DFT results

* monoclinic PdAgO₂ (C2/m, no. 12): r2SCAN meta-GGA calculated smallest direct gap 0.748 eV
* triclinic Bi₄O₇ (P1̄, no. 2), +3% (100) biaxial strain, out-of-plane dimension fixed: DFT (PBEsol) lowest optical phonon at the zone centre (negative if imaginary) 32.51 cm⁻¹
* cubic copper selenophosphate (P4̄3m, no. 215), -0.5% isotropic strain within the (001) plane: DFT (PBEsol) density of states within about 0.2 eV of the Fermi level 0.327 states/eV per atom, energy relative to the unstrained cell 0.205 meV/atom, mean in-plane stress, positive in tension -0.350 GPa
* AlB2-type calcium disilicide (P6/mmm, no. 191), 5 GPa: DFT-LDA volume 18.1 Å³ per atom [lab value: CaSi2 (P-3m1) at ambient pressure: volume 22.25 Å³/atom (diffraction)]
* AlN (Fm-3m): DFT (PBEsol) volume 8.3 Å³ per atom [lab value: AlN (P63mc): volume 10.43 Å³/atom (diffraction)]
* Nb2Rh2BiSb (P-4m2): PET-OMat-S (machine-learned potential) volume 20.8 Å³ per atom
* trigonal Ti₄CSb₂N (P3̄m1, no. 164): PET-OMAD-S (machine-learned potential) volume 14.3 Å³ per atom
* orthorhombic ZnSb₂ (Pna2₁, no. 33): r2SCAN meta-GGA lowest optical phonon at the zone centre (negative if imaginary) 40.49 cm⁻¹
* beta-gallium(III) oxide, uniaxially strained by -1% along [010]: WC volume 10.6 Å³ per atom [lab value: unstrained Ga2O3 (C2/m): volume 10.44 Å³/atom (273 K, diffraction)]
* tetragonal Ti₂CoAl₃ (P4/mmm, no. 123): DFT (PBEsol) (remark: without LO-TO splitting) top optical phonon 368 cm⁻¹
* rhombohedral GaSF (R3m, no. 160), 4 GPa: r2SCAN+D3(BJ) (remark: without LO-TO splitting) top optical phonon 650 cm⁻¹
* rhombohedral SiSbTe₃ (R3̄, no. 148): r2SCAN+D3(BJ) hole mass (harmonic mean over directions) 0.687 m_e
* rhombohedral FrLuSe₂ (R3̄m, no. 166), -0.8% isotropic strain within the (101̄0) plane: r2SCAN meta-GGA volume 31.7 Å³ per atom
* In3Ga2AsSb4 (R3m): HISS volume 30.6 Å³ per atom
* w-boron nitride, uniaxially strained by -1.2% along [11̄00]: TPSS calculated band gap 5.22 eV [lab value: unstrained BN (hexagonal, P63/mmc): band gap 5.8 eV (direct)]
* tetragonal ordered Pd₂Ge₀.₅Si₀.₅ (P4/mmm, no. 123): AM05 energy of formation -0.57 eV per atom
* indium(III) nitride: rev-vdW-DF2 volume 16.2 Å³ per atom [lab value: volume 15.39 Å³/atom (diffraction)]
* cubic Nb₂MoRu (Fm3̄m, no. 225): DFT (PBEsol) volume 15.8 Å³ per atom
* orthorhombic MgZr₃Ir₂NiAl₂ (Amm2, no. 38): DFT (PBEsol) density of states within about 0.2 eV of the Fermi level 0.643 states/eV per atom, shear modulus (Hill average) 62.79 GPa, Young's modulus (Hill average) 165.3 GPa, Poisson's ratio (Hill average) 0.317, longitudinal speed of sound in a polycrystal 5.193 km/s, transverse speed of sound in a polycrystal 2.691 km/s
* ZrTiWSi6 (P2): optB88-vdW calculated band gap 0.00 eV
* orthorhombic Co₅Ga (Cmmm, no. 65): optB88-vdW density of states within about 0.2 eV of the Fermi level 1.354 states/eV per atom, spin polarisation near the Fermi level -63.07 %, largest spin moment on one atom 1.351 μB
* monoclinic La₂AgAuO₆ (Pm, no. 6): MACE-MPA-0 (machine-learned potential) elastic Debye temperature 319.8 K
* tetragonal ZrSi₃C₄ (P4̄m2, no. 115): DFT (PBEsol) (remark: without LO-TO splitting) top optical phonon 829 cm⁻¹
* monoclinic BeMn₃Se₄ (Cm, no. 8): HSE06 hybrid DFT calculated band gap 3.12 eV